Formula & Symmetry & Case & experiment & Functional & Remark & Result \\
\hline
CrPS2 & C2/m & - & - & DFT-r2SCAN & - & N(E) within ~0.4 eV of EF 0.266 states/eV per atom; largest atomic spin magnetic moment 2.778 μ_B \\
Mg3Y2Co2 & Cmmm & strained +3.6% in shear between [100] and [010] & - & DFT (LDA) & - & N(E) within ~0.2 eV of EF 0.808 states/eV per atom \\
rock-salt AgF & Fm-3m & - & volume = 14.89 Å³/atom (diffraction) & DFT-r2SCAN & - & volume per atom 14.9 A^3/atom \\
MgSc2HfN4 & P2/m & - & - & DFT-r2SCAN & - & unit-cell edge length a 5.463 angstrom; cell length b 3.181 angstrom; c lattice constant 5.479 angstrom; theoretical density 6.434 g/cm³; ⟨dNN⟩ 2.218 angstrom; lattice angle β of the conventional cell 109.1 deg \\
CsNaMgCdBi2 & Pmm2 & - & - & DFT-HSE06 & - & volume per atom 36.6 A^3/atom \\
Na2AgBiS4 & P4/n & P-4 ordering, 33% unlike pairs & - & DFT-PBEsol & - & volume per atom 22.4 A^3/atom \\
MoTlOCl4 & C2 & uniaxially strained by +2% along [001] & - & r2SCAN+rVV10 & - & largest atomic spin magnetic moment 0.838 μ_B; E_strained − E_unstrained 0.810 meV atom⁻¹; applied uniaxial stress (σ > 0 for tension) 0.603 GPa \\
NaYbF3 & Pm-3m & - & - & r2SCAN+rVV10 & - & volume per atom 15.7 A^3/atom \\
W5Mo7 & P2/m & +2% biaxial (001) strain at constant perpendicular cell length & - & DFT (LDA) & doubtful & N(E) within ~0.4 eV of EF 0.596 states/eV per atom \\
α-AgGaO2 & - & ε_biax = +0.75% in the (0001) plane & unstrained AgGaO2 (Pna21): volume = 13.59 Å³/atom (293 K, diffraction) & SevenNet-l3i5 (machine-learned potential) & - & volume per atom 12.7 A^3/atom \\
PtS & P42/mmc & - & formation enthalpy = -20.18 kcal/mol (298 K) & SOGGA & - & E_form -0.43 eV atom⁻¹ \\
HfRhPb & Pnma & - & - & DFT-HSE06 & - & N(E) within ~0.4 eV of EF 0.452 states/eV per atom \\